Task: estimate the LDA (VWN) result for Nb2W2CN in I-4m2.
Answer: density of states N(E) averaged over approximately E_F ± 0.2 eV 0.404 states/eV per atom

Task: estimate the r2SCAN+rVV10 result for ZrHfS₃Te in P3m1, trigonal (biaxially strained by +0.5% in the (0001) plane).
Answer: unit cell dimension a 3.743 Å, lattice parameter c 12.40 Å, ρ_calc 5.445 g cm⁻³, mean nearest-neighbor separation 2.613 Å, shortest center-to-vertex distance in the Zr coordination polyhedron 2.537 Å and maximum first-shell Zr–neighbour separation r_max 2.537 Å

Q: What does hybrid DFT (HSE06) give for AgMnCdAlO₄ in I4̄, tetragonal?
A: The volume is 13.7 Å3/atom.

Task: estimate the DD-RSH-CAM result for Li₂CdSnSe₂Te₂ in C2, monoclinic.
Answer: calculated minimum direct band gap 2.138 eV

Task: estimate the DFT (PBEsol) result for SrSnO3 in Cmcm.
Answer: static dielectric constant κ 12.9
As measured, SrSnO3 (perovskite, Pnma) has a static permittivity of 18 (ceramic, 293 K, at 1 MHz).

Task: estimate the hybrid DFT (HSE06) result for strontium metavanadate in C2/m, monoclinic (at the lattice parameters of BaV₂O₆).
Answer: lowest zone-centre optic mode frequency (negative when imaginary) 88.84 cm⁻¹

Task: estimate the SevenNet-0 (machine-learned potential) result for BeSiAs₂ in Pna2₁, orthorhombic.
Answer: lowest zone-centre optic mode frequency (negative when imaginary) 73.63 cm⁻¹

Task: estimate the DFT (LDA) result for dilithium peroxide in C2/m, monoclinic (under uniaxial strain of -1.2% in the [010] direction).
Answer: calculated E_gap 2.75 eV
When unstrained LiO (P63/mmc) is measured, the optical gap is 3.0 eV (powder, 295 K, UV/Vis diffuse reflectance).

Q: What does DFT (LDA) give for Tl₂BiAsTe₄ in P2/m, monoclinic?
A: The bulk modulus K is 41 GPa.

Q: What does DFT (r2SCAN) give for TiNbC2 in Pmm2 (on the lattice of WNbC2)?
A: The density of states N(E) averaged over approximately E_F ± 0.2 eV is 0.739 states/eV per atom and the mean magnitude of the group velocity on the Fermi surface is 2.852 10⁵ m/s.

Q: What does DFT (r2SCAN) give for dimagnesium stannide in P6₃/mmc, hexagonal (at the lattice parameters of Mg₂Ga) (remark: doubtful)?
A: The density of states N(E) averaged over approximately E_F ± 0.2 eV is 0.335 states/eV per atom.

Q: What does DFT (r2SCAN) give for MnW₂Co₃Pt₃Ni₃ in P1̄, triclinic?
A: The ΔH_f is -0.12 eV per atom.

Q: What does GW (G0W0 from PBEsol) give for Ba₄SeS₃I₄ in C2, monoclinic?
A: The calculated E_gap is 2.80 eV.

Q: What does HISS give for AgCoPd₂As₂ in P4̄m2, tetragonal?
A: The magnetic moment per atom is 0.39 μ_B/atom.

Q: What does hybrid DFT (HSE06) give for Ag2Ga2Te3S in C2?
A: The ΔE_mix vs. I4̄2d AgGaS₂ and I4̄2d AgGaTe₂ is 22.02 meV/atom.

Task: estimate the DFT (r2SCAN) result for lutetium orthotantalate in I4₁/a, tetragonal.
Answer: ΔH_f -3.51 eV per atom